Computed values

LiZrPdIn (F-43m, #216) by r²SCAN -> volume per atom 17.2 Å³ per atom
GaB3P3Sb (Cm, #8) by PET-OMat-S (machine-learned potential) -> volume per atom 15.4 Å³ per atom
LaSe2 (Immm, #71), +2.25% biaxial strain parallel to (010) by r²SCAN -> volume per atom 30.7 Å³ per atom
ordered Sc0.5Ga0.25Al0.25N (P4mm, #99) by PBEsol -> volume per atom 10.1 Å³ per atom
CaAu4Ag2 (I4/mmm) by PBEsol -> volume per atom 19.0 Å³ per atom
ordered Ga0.25Al0.75P0.5Sb0.5 (P-4m2, #115), +2% uniaxial strain parallel to [001] by PBEsol -> volume per atom 24.5 Å³ per atom
LaHfTaO6 (P42nm, #102) by MACE-MPA-0+D3(BJ) (machine-learned potential) -> volume per atom 13.8 Å³ per atom
InGaSTe2 (Cc, #9) by PBEsol -> volume per atom 30.4 Å³ per atom
RuAuZn2 (P4/mmm, #123) by r²SCAN -> volume per atom 14.3 Å³ per atom
Ba3V2O8 (R-3m, #166), under 12 GPa by vdW-DF3-opt1 -> volume per atom 14.0 Å³ per atom; vs measured: Ba3V2O8 (R-3m) at ambient pressure: volume 15.70 Å³/atom (diffraction)
β-CdP2 (P43212, #96) by PET-OMAD-S+D3(BJ) (machine-learned potential) -> volume per atom 22.1 Å³ per atom; vs measured: volume 23.04 Å³/atom (diffraction)
ScZnAlO4 (R3m) by PBEsol -> volume per atom 10.7 Å³ per atom